Simulation summary

Formula  Space group  Case  Functional  Remark  Result  observed
TaMo3C4  Pm-3m  -  GGA-PBEsol  -  volume 10.4 Å³ per atom  -
NbAlAs₂Br₂  -  atomically thin sheet, under an in-plane biaxial strain of +1.6%  GGA-PBEsol  doubtful  ionization potential 5.60 eV  -
indium digermanate  #227  -  r²SCAN  -  mean electron mass 0.22 electron masses  -
ordered Sn₀.₅Ge₀.₅  #13  -  TPSS  -  density of states within about 0.2 eV of the Fermi level 0.434 states/eV per atom; mean Fermi velocity 10.81 10⁵ m/s  -
ordered Hg₀.₅Zn₀.₅Te  #115  +3% biaxial strain in (110), no Poisson relaxation  Stillinger-Weber (force field)  without LO-TO splitting  top optical phonon 248 cm⁻¹  -
Nb2SSe3  P3m1  -  GFN1-xTB (tight binding)  without LO-TO splitting  top optical phonon 317 cm⁻¹  -
TaLi₂PO₆  #83  -  GGA-PBE  -  mean electron mass 0.51 electron masses  -
Al₂YN₃  #164  -  PET-MAD-S 1.6 (machine-learned potential)  -  bulk modulus 208 GPa  -
Ga5P2As3  R3m  -  HSEsol  -  calculated smallest direct gap 1.743 eV  GaAs0.6P0.4 (alloy, F-43m): band gap 1.91 eV (300 K)
Ga2CS  R3m  +2% uniaxial strain along [0001]  GGA-PBE  -  mean transverse strain -0.180 %  -
Cs2AuInCl6  Pmn21  at 2 GPa  GGA-PBE  -  lattice constant a 4.063 Å; lattice constant b 9.388 Å; lattice constant c 15.30 Å; density 4.498 g/cm³; mean distance to the nearest neighbour 2.658 Å; shortest distance from Cl to its first shell of neighbours 2.381 Å  -
Al₂Sn  #71  -  PET-OMAD-S (machine-learned potential)  -  volume 20.0 Å³ per atom  -
CrZrHfN₃  #156  -  BLYP  -  density of states within about 0.4 eV of the Fermi level 0.321 states/eV per atom; largest spin moment on one atom 2.332 μB  -
Ge3Si3N8  Pm  +0.75% biaxial strain in the (001) plane  GGA-PBEsol  -  mean electron mass 0.37 electron masses  -
CrLaMgO₄  #129  -  PBE+U  -  net moment 0.00 μB per atom  -
zirconium disulphide  -  atomically thin sheet, uniaxial strain εxx = +0.75%, x ∥ shortest lattice vector  r²SCAN  -  ionization potential 6.80 eV  -
GeBi₄Te₇  #164  -  SCAN  -  calculated smallest direct gap 0.385 eV  band gap 0.22 eV (0 K, intrinsic conductivity against temperature)
tausonite (strontium titanium trioxide)  -  -0.8% uniaxial deformation along [111]  PBE+U  -  lowest optical phonon at the zone centre (negative if imaginary) 119.6 cm⁻¹  -
CdBaF₄  #123  -  PBE+SOC  -  mean electron mass 0.51 electron masses  -
NaMnO2  P-1  -1% biaxial strain in the (001) plane  GGA-PBEsol  -  volume 10.5 Å³ per atom  unstrained NaMnO2 (C2/m): volume 10.70 Å³/atom (diffraction)
Zn₂La  #191  +2.25% [11̄00]/[0001] shear strain  PET-OMat-S (machine-learned potential)  -  energy relative to the unstrained cell 0.418 meV/atom; shear stress 0.265 GPa  -
VTiS₂Se₂  -  atomically thin sheet  GGA-PBEsol  -  density of states within about 0.2 eV of the Fermi level 0.573 states/eV per atom; spin polarisation near the Fermi level 11.85 %  -
In₂CdSiO₆  #187  -  r²SCAN  -  energy of formation -1.71 eV per atom  -
ZrMoS₄  #65  -  r²SCAN  -  energy of formation -1.03 eV per atom  -
epsilon-elemental manganese  -  -  GGA-PBEsol  -  volume 10.3 Å³ per atom  Mn (I-43m): volume 12.21 Å³/atom (298 K, diffraction)
B2 RhAl  Pm-3m  -  SevenNet-0 (machine-learned potential)  -  longitudinal speed of sound in a polycrystal 5.903 km/s; transverse speed of sound in a polycrystal 2.580 km/s; elastic Debye temperature 363.8 K  -
ordered Mg₀.₂₅Cd₀.₅Zn₀.₂₅O  #6  (100)-plane biaxial strain: -0.8%  GGA-PBEsol  -  mean electron mass 0.13 electron masses  -
GaIn₂P₃  #44  -  r²SCAN  -  volume 23.8 Å³ per atom  -
BiKF₄  #65  -  RPBE  doubtful  mean electron mass 1.17 electron masses  -
Sn₂Mo  #180  -  r²SCAN  -  volume 19.5 Å³ per atom  -
potassium metatantalate  #148  -  mBJ  -  calculated band gap 5.86 eV  KTaO3 (Pm-3m): band gap 3.5 eV (n-type)
PtMnAs  #216  with the lattice vectors of MnPtSb  GGA-PBE  -  calculated band gap 0.00 eV  -